Computed values

* triclinic CsGaSn2Te6 (P1, no. 1): r2SCAN+rVV10 mean atomic volume 38.0 Å³ per atom
* cubic Cu3MnS4 (P-43m, no. 215): r2SCAN mean atomic volume 19.7 Å³ per atom
* IrSnBi3Br2 (C2/m): PBE mean atomic volume 35.6 Å³ per atom
* cubic CaTiF6 (Fm-3m, no. 225): r2SCAN mean atomic volume 17.5 Å³ per atom; vs experiment: CaTiF6 (R-3m): volume = 16.99 Å³/atom (diffraction)
* tetragonal LiAlO2 (P4_12_12, no. 92): PBE mean atomic volume 10.7 Å³ per atom; vs experiment: volume = 10.52 Å³/atom (diffraction)
* orthorhombic ScAlSi (Cmcm, no. 63), no spin: r2SCAN mean atomic volume 17.4 Å³ per atom
* orthorhombic CsHgSbSe3 (Cmc2_1, no. 36): r2SCAN+rVV10 mean atomic volume 31.7 Å³ per atom
* orthorhombic CsAgTe (Cmcm, no. 63): r2SCAN mean atomic volume 43.0 Å³ per atom
* hexagonal La3HfAs5 (P6_3/mcm, no. 193), no spin: r2SCAN mean atomic volume 24.1 Å³ per atom
* rhombohedral VO (R-3m, no. 166): r2SCAN+U mean atomic volume 10.1 Å³ per atom; vs experiment: VO (Fm-3m): volume = 8.74 Å³/atom (diffraction)
* Pd4Se3S (P42/nmc): r2SCAN mean atomic volume 21.1 Å³ per atom
* trigonal CsSb(PO4)2 (P-3, no. 147): r2SCAN+rVV10 mean atomic volume 15.3 Å³ per atom; vs experiment: volume = 15.50 Å³/atom (293 K, diffraction)
* tetragonal Sm2Ir2Cd (P4/mbm, no. 127): r2SCAN mean atomic volume 22.2 Å³ per atom
* orthorhombic TiAuB (Cmcm, no. 63): r2SCAN mean atomic volume 12.6 Å³ per atom
* trigonal CuTi3S6 (P-3m1, no. 164): r2SCAN mean atomic volume 18.1 Å³ per atom
* TlMnF4 (P-1): r2SCAN+U+rVV10 mean atomic volume 14.4 Å³ per atom
* cubic CoFe2S4 (Fd-3m, no. 227): PBE mean atomic volume 14.7 Å³ per atom
* orthorhombic HgC2O2N2 (Cmce, no. 64): r2SCAN mean atomic volume 15.8 Å³ per atom
* cubic Cs7LiSi8 (Pa-3, no. 205): r2SCAN mean atomic volume 37.8 Å³ per atom
* triclinic Ca2MgSi2O7 (P-1, no. 2): HSE06 mean atomic volume 12.0 Å³ per atom; vs experiment: Ca2MgSi2O7 (P-421m): volume = 12.82 Å³/atom (348 K, diffraction)
* hexagonal NaPd (P6_3/mmc, no. 194): r2SCAN mean atomic volume 19.3 Å³ per atom
* trigonal Ca2EuP2 (P-3m1, no. 164): r2SCAN mean atomic volume 27.6 Å³ per atom
* VFeSb (F-43m), no spin: r2SCAN+rVV10 mean atomic volume 15.7 Å³ per atom
* hexagonal YNiB (P6_3/mmc, no. 194): PBE mean atomic volume 14.8 Å³ per atom
* cubic Cs2CuInBr6 (Fm-3m, no. 225): r2SCAN+rVV10 mean atomic volume 30.7 Å³ per atom
* La9Ni2Sb8 (P31m): r2SCAN mean atomic volume 32.9 Å³ per atom
* rhombohedral MnV2O7 (R-3m, no. 166): r2SCAN+U mean atomic volume 17.0 Å³ per atom
* monoclinic WP2: r2SCAN mean atomic volume 14.7 Å³ per atom; vs experiment: volume = 14.60 Å³/atom (diffraction)
* tetragonal Cs2CrI4 (P4/mmm, no. 123): r2SCAN+rVV10 mean atomic volume 50.3 Å³ per atom
* tetragonal SrLa2Cu2O6 (I4/mmm, no. 139): r2SCAN mean atomic volume 13.3 Å³ per atom
* Hg4O2BrF (P-1): r2SCAN+rVV10 mean atomic volume 19.6 Å³ per atom
* cubic Hf2FeOs (Fm-3m, no. 225): r2SCAN mean atomic volume 16.4 Å³ per atom